DFT results

PBEsol run on rutile GeO2 (P42/mnm), (001) surface, 4.3 Å film finished: IP = 6.9 eV
HSE06@PBE run on M'-yttrium tantalate(010) surface (P2/c), 16.6 Å thick finished: IP = 8.8 eV
HSE06 run on ordered GeTe0.75Se0.25, nanosheet finished: IP = 4.5 eV
HSE06@PBE run on AsSbI6 (R3), sheet, 2 layers finished: IP = 6.3 eV
LDA run on AlCl3 (aluminum trichloride) (C2/m), nanosheet, 3-layer slab finished: IP = 7.5 eV
LDA run on ordered WSe1.5Te0.5 (Pmc21), nanosheet, layer count 1 (remark: doubtful) finished: IP = 5.4 eV
r²SCAN+D3(BJ) run on 3R-molybdenum(IV) sulfide (R3m), nanosheet, layer count 1 finished: IP = 6.1 eV; vs observed: MoS2 (2H monolayer, P63/mmc): ionisation energy 6.02 eV (monolayer, UPS)
PBE run on hexagonal diamond silicon(11-20) surface, slab thickness 11.5 Å, H-passivated finished: IP = 4.7 eV
HSE06+D3(BJ) run on rock-salt LiCl (Fm-3m), (110) surface, 3.6 Å film finished: IP = 8.0 eV
HSE06 run on anatase titania(100) surface (I41/amd), 5.7 Å thick finished: IP = 8.0 eV; vs observed: TiO2 (anatase, I41/amd): ionisation energy 7.3 eV (valence band maximum relative to vacuum)
PBE+D3 run on SSb4Se2Te3 (Cm), nanosheet, layer count 1 (remark: doubtful) finished: IP = 5.0 eV
PBEsol+D3 run on ordered Mg0.2Cd0.8Se(11-20) surface (R3m), 6.5 Å thick finished: IP = 5.7 eV
PBE+D3 run on β-gallia(100) surface (C2/m), 17.9 Å thick finished: IP = 7.0 eV
PBEsol run on ordered Ga0.5Al0.5N, (11-20)-oriented film, thickness ≈ 8 Å finished: IP = 5.8 eV
revTPSS run on P-gold monobromide, nanosheet, 3-layer slab finished: IP = 5.3 eV
r2SCAN run on ordered Ge0.25Si0.75(100) surface (Pmn21), slab thickness 7.8 Å, H-passivated finished: IP = 5.0 eV
r²SCAN+D4 run on Sb2SeTe2 (R-3m), nanosheet, 2-layer slab finished: IP = 5.2 eV
PBEsol+D3(BJ) run on ordered In0.5Ga0.5Se (P3m1), nanosheet, 2-layer slab finished: IP = 5.5 eV
HSE06@PBE run on ordered CdSe0.5Te0.5(11-20) surface (R3m), 11.1 Å thick finished: IP = 5.8 eV
PBE run on Sn2ZrPtTe2S2Se4, sheet (remark: doubtful) finished: IP = 5.1 eV
PBEsol run on Bi2O2Te (bismuth oxytelluride) (I4/mmm), (101) face, 3.8 Å thick finished: IP = 4.6 eV
LDA run on alpha-CsHF2 (I4/mcm), (100) surface, 9.2 Å film finished: IP = 7.5 eV
PBEsol run on ordered Mg0.5Cd0.5Se(11-20) surface (R3m), 6.4 Å thick finished: IP = 5.8 eV
LDA run on ordered Al0.5Ga0.5Te, nanosheet finished: IP = 5.2 eV